Computed values

Q: What does MACE-MPA-0 (machine-learned potential) give for orthorhombic Al1 Ga2 In1 P4 (Amm2) (under biaxial strain of -1% in the (100) plane)?
A: The E_strain is 2.159 meV per atom and the mean in-plane stress (negative in compression) is -1.550 GPa.

Task: estimate the PBEsol result for rhombohedral lead(II) metasilicate (PbSiO3) (R32).
Answer: calculated smallest valence-to-conduction band gap at the same k-point 0.668 eV

Task: estimate the PBE0@PBE result for a sheet of Bi3SbSe2Te4 (remark: doubtful).
Answer: CBM depth below vacuum 4.26 eV

Q: What does PBE+D3(BJ) give for rhombohedral Mo1 S2 Se2 W1 (R3m) (under 1 GPa pressure) (remark: without LO-TO splitting)?
A: The highest-frequency Γ mode without LO–TO splitting is 443 1/cm.

Q: What does rev-vdW-DF2 give for KLiTe (P4/nmm) (-1.5% biaxial strain in the (001) plane)?
A: The volume is 28.9 A^3/atom.
Experiment gives unstrained KLiTe (P4/nmm) a volume of 30.12 Å³/atom (diffraction).

Q: What does SevenNet-0+D3(BJ) (machine-learned potential) give for GaAlSe3 (Cm)?
A: The arithmetic mean of the Voigt and Reuss shear moduli is 19.03 GPa, the Hill-averaged Young's modulus is 51.35 GPa, the Poisson's ratio (Voigt–Reuss–Hill average) is 0.349, the longitudinal sound velocity v_l (polycrystalline) is 4.050 km/s, the transverse wave speed c_T in a polycrystalline solid is 1.951 km/s and the Debye temperature from elastic constants is 232.5 K.

Q: What does r2SCAN give for orthorhombic Ga4 Mn1 O8 Sr1 (Imm2)?
A: The net magnetic moment μ is 0.36 μ_B/atom.

Task: estimate the PET-OMat-S (machine-learned potential) result for GeSnC2 (R3m) (+0.8% uniaxial strain along [0001]).
Answer: volume 14.8 A^3/atom

Task: estimate the PBE result for hexagonal Ag1 As1 Eu1 (P6_3/mmc) (remark: doubtful).
Answer: density of states N(E) averaged over approximately E_F ± 0.2 eV 0.562 states/eV per atom and spin polarization around the Fermi energy 94.15 %

Q: What does PBE give for monoclinic Ge1 Mg4 O8 Zr1 (C2/m) (remark: doubtful)?
A: The directional harmonic mean hole mass ⟨1/m_h*⟩⁻¹ is 2.317 m₀.

Q: What does PBE give for indium monoarsenide (InAs) (+2.25% (110) biaxial strain, out-of-plane dimension fixed) (remark: without LO-TO splitting)?
A: The highest-frequency Γ mode without LO–TO splitting is 191 1/cm.
Measurements on unstrained InAs (F-43m) find a highest zone-centre phonon of 216.3 cm⁻¹ (Raman line scan).

Q: What does PBEsol give for rhombohedral Al2 As1 P1 (R3m)?
A: The cell parameter a is 3.940 angstrom, the length of lattice vector c is 19.31 angstrom, the ρ_calc is 3.068 g/cm³, the mean NN distance is 2.391 angstrom, the smallest first-neighbour distance of aluminum is 2.369 angstrom and the longest Al–neighbour distance in the first coordination sphere is 2.456 angstrom.

Task: estimate the PBE result for cubic Cu1 Mg3 O4 (Pm-3m) (remark: without LO-TO splitting).
Answer: highest-frequency Γ mode without LO–TO splitting 508 1/cm

Q: What does LDA give for tetragonal Co2 Fe2 Mn1 Ni7 (P-4m2)?
A: The net magnetic moment μ is 1.25 μ_B/atom.

Task: estimate the PBEsol result for orthorhombic Mg3 Se2 Sn1 Te2 (Pmmm) (uniaxially strained by +0.75% along [001]).
Answer: density of states N(E) averaged over approximately E_F ± 0.2 eV 0.069 states/eV per atom, E_strain 0.339 meV per atom and axial stress under uniaxial loading (tensile positive) 0.590 GPa

Q: What does PBE give for monoclinic Ge1 Pd4 Si3 (Pm) (uniaxially strained by +2% along [100])?
A: The volume is 15.5 A^3/atom.

Task: estimate the revPBE result for monoclinic Ge1 La2 O7 Si1 (Cm) (remark: doubtful: it includes the strain energy of another functional's geometry).
Answer: heat of formation -2.75 eV atom⁻¹

Q: What does MACE-MPA-0 (machine-learned potential) give for monoclinic Hf1 O5 W1 (C2) (under biaxial strain of +3.6% in the (100) plane)?
A: The E_strain is 22.07 meV per atom and the mean in-plane stress (negative in compression) is 7.041 GPa.

Task: estimate the PBE result for orthorhombic Fe1 Mn1 Pd1 Pt1 (Pmmm).
Answer: net magnetic moment μ 0.00 μ_B/atom

Q: What does PBEsol give for monoclinic Hf1 Si4 Ti3 (Pm) (uniaxially strained by -4.5% along [100])?
A: The density of states N(E) averaged over approximately E_F ± 0.2 eV is 0.274 states/eV per atom, the E_strain is 29.12 meV per atom and the axial stress under uniaxial loading (tensile positive) is -13.49 GPa.

Task: estimate the revTPSS result for rhombohedral Ge3 N8 Si3 (R3).
Answer: m_e* 0.33 m₀

Q: What does SevenNet-0 (machine-learned potential) give for tetragonal Hf1 Sr1 Zn2 (P4/mmm) (uniaxially strained by +2% along [001])?
A: The volume is 23.3 A^3/atom.

Q: What does PET-OMat-S+D3(BJ) (machine-learned potential) give for rhombohedral In2 Se1 Te1 (R3m) (under 8 GPa pressure)?
A: The volume is 26.8 A^3/atom.

Q: What does PBE give for CsCdIBr2 (P4/mmm)?
A: The heat of formation is -1.23 eV atom⁻¹.